First-principles data

## chalcopyrite silver aluminium selenide
HSEsol results
computed min. direct gap: 2.24 eV
density: 5.07 g/cc
signed distance to the hull of all other phases (positive above): -64 meV/atom
experiment: band gap = 2.5 eV, density = 5.07 g/cm³ (chalcopyrite, X-ray)